Calculated properties

formula; symmetry; case; functional; calculated band gap [eV]; experiment
trigonal MgZn₂O₃; P3m1; -; PBE0@PBE; 3.87; MgZn2O3 (alloy, P63mc): band gap 3.99 eV (film, optical transmission)
cubic CaB₆; Pm3̄m; on the lattice of YB6; r2SCAN; 0.00; unstrained CaB6 (Pm-3m): band gap 1.0 eV
hexagonal La₂O₃; P6/mmm; started as P-62m; GW (G0W0@PBE); 2.60; La2O3 (P-3m1): band gap 5.5 eV (optical edge)
hexagonal InGaSSe; P6̄m2; -; rVV10; 0.31; -